{"formula": "MgTe", "sg": "R3̄m", "xc": "HSE06+D3", "V/N [A^3/atom]": 32.9, "measured": "MgTe (P63mc): volume 32.42 Å³/atom (diffraction)"}
{"formula": "Hg7SeTe6", "sg": "R3m", "xc": "DFT (PBEsol)", "V/N [A^3/atom]": 33.7}